Calculated properties

With MS0, we obtain for the (110) surface of Tl2WCl4Br2 [C2/m] (11.4 Å film) (remark: doubtful: it includes the strain energy of another functional's geometry) a γ_surf of 0.1 J/m².

With PET-OMAD-S (machine-learned potential), we obtain for an antimony substitutional on tin (site 3 of 3) in monoclinic Sn3Ge5 [Cm] (site fraction 1/12) a ΔE_sub of 0.3 eV.

Calculations on hexagonal Fe6SiGe2 (10-10) [P-62m] (slab thickness = 16.7 Å) with DFT-PBEsol yield a DOS near EF (about ±0.2 eV) of 0.739 states/eV per atom, a spin polarization P close to the Fermi level of -55.09 % and a maximum site-projected spin moment of 2.498 μB.

Calculations on a cadmium substitutional on silver in orthorhombic YRhAuAg [Pmmm] (site fraction 1/8) with r2SCAN+SOC yield a DOS near EF (about ±0.4 eV) of 0.287 states/eV per atom.

Calculations on full-Heusler VCo2Ga (110) (slab thickness = 4.0 Å) with DFT (LDA) (remark: doubtful: it includes the strain energy of another functional's geometry) yield a γ_surf of 2.5 J/m².

Calculations on tetragonal EuGa4 [I4/mmm] with SevenNet-0 (machine-learned potential) yield a volume of 21 Å3/atom. Measurements on EuGa4 (I4/mmm) find a volume of 20.94 Å³/atom (diffraction).

Calculations on Sn2GeS3Se3 [P3m1] with HSE06+D3(BJ) yield a computed max. energy gap near EF of 0.921 eV and a computed ε(lowest unoccupied) − ε(highest occupied) of 0.921 eV.

With HSE06+D3(BJ), we obtain for a neutral bismuth-on-tellurium antisite (next to 3 Bi) in triclinic BiInTe3 [P-1] (30-atom supercell) a computed ε(lowest unoccupied) − ε(highest occupied) of 0.000 eV.

Calculations on a fluorine substitutional on oxygen (site 5 of 5) in triclinic NaTePO5 [P-1] (site fraction 1/20) with DFT-PBEsol yield a total magnetic moment per cell of 1 μB and a maximum site-projected spin moment of 0.156 μB.

Calculations on an yttrium substitutional on magnesium in geikielite (MgTiO3) [R-3] (site fraction 1/8) with r2SCAN+rVV10 yield a ΔE_sub of -0.7 eV.

With DFT-r2SCAN, we obtain for tetragonal RuRh5Pd2 [I4/mmm] an a of 3.819 Å and a unit-cell edge length c of 15.35 Å.

Calculations on triclinic FrAgSnCl5F [P1] with DFT-HSE06 yield a volume of 33 Å3/atom.

With GAM, we obtain for monoclinic MgGa2GeO6 (010) [C2/c] (slab thickness = 10.4 Å) a computed Eg (direct) of 2.156 eV.

Calculations on PdAuCu3 [C2/c] with DFT-PBEsol yield a DOS near EF (about ±0.2 eV) of 0.308 states/eV per atom.

Calculations on hexagonal Nb2GaN (11-20) [P6_3/mmc] (slab thickness = 7.8 Å) with DFT-HSE06 yield a computed band gap of 0.0 eV.

Calculations on the (11-20) surface of Fe5Ge [P-3m1] (4.0 Å film) with PBEsol+DMFT yield a maximum PM-phase persistent d-shell moment of 2.305 μB and a maximum short-time (τ = 0) d-shell moment of 2.619 μB.